{"formula": "tetragonal SrCaPb2O6", "sg": "P4/mmm", "xc": "DFT (PBEsol)", "average volume per atom [Å3/atom]": 15.0}
{"formula": "Ni2Cu3", "sg": "C2/m", "case": "-2% biaxial strain in the (001) plane", "xc": "DFT (PBE)", "average volume per atom [Å3/atom]": 11.3}
{"formula": "rhombohedral Ag3GaO3", "sg": "R32", "xc": "DFT (r2SCAN)", "average volume per atom [Å3/atom]": 15.1}
{"formula": "rhombohedral Cu2HN", "sg": "R3m", "xc": "PET-MAD-S 1.6 (machine-learned potential)", "average volume per atom [Å3/atom]": 9.5}
{"formula": "Mg4CdSe5", "sg": "R3m", "xc": "MACE-MPA-0 (machine-learned potential)", "average volume per atom [Å3/atom]": 27.7}
{"formula": "rhombohedral Bi", "sg": "R-3m", "xc": "DFT (r2SCAN)", "average volume per atom [Å3/atom]": 36.7, "expt.": "volume 35.39 Å³/atom (diffraction)"}
{"formula": "orthorhombic Hf2ZrNbO8", "sg": "Amm2", "xc": "DFT (PBEsol)", "average volume per atom [Å3/atom]": 10.8}
{"formula": "CuPt-type InGaP2", "case": "under an applied pressure of 4.5 GPa", "xc": "WC", "average volume per atom [Å3/atom]": 21.9}